* In₂Al₂Ga₂Te₅Se in Cm, No. 8, uniaxially strained by +1.5% along [010]: r2SCAN+D3(BJ) volume 31.9 Å³/atom
* AlBN₂ in R3m, No. 160: HSE06 hybrid DFT volume 8.1 Å³/atom
* FeCo₂Al₃ in I4/mmm, No. 139: PET-OMat-S (machine-learned potential) volume 11.6 Å³/atom
* MgSn₂Se₃ in C2/m, No. 12, Imm2-ordered: r2SCAN meta-GGA volume 25.3 Å³/atom
* NaSnF₂Cl in P2₁/m, No. 11: DFT (PBEsol) volume 18.9 Å³/atom
* CrWB₈ in Pmn2₁, No. 31, under 4 GPa pressure: DFT (PBEsol) volume 7.8 Å³/atom
* YP5 in P21/m, +1% uniaxial strain along [100]: r2SCAN meta-GGA volume 20.5 Å³/atom
* NaYbSe₂ in P6₃/mmc, No. 194: PET-OMat-S (machine-learned potential) volume 25.7 Å³/atom [experiment: NaYbSe2 (R-3m): volume = 24.67 Å³/atom (298 K, diffraction)]
* CrV₂MoN₄ in P3̄m1, No. 164, ordered P3̄m1 structure with 18% unlike-atom pairs: r2SCAN meta-GGA volume 8.8 Å³/atom
* Ba3ZnAs2O in P4/mmm: r2SCAN meta-GGA volume 33.3 Å³/atom
* ordered Ga₀.₂₅Al₀.₇₅P₀.₇₅As₀.₂₅ in R3m, No. 160: TPSS volume 21.3 Å³/atom
* Y2MnNi4As3 in P-4m2: DFT (PBEsol) volume 15.2 Å³/atom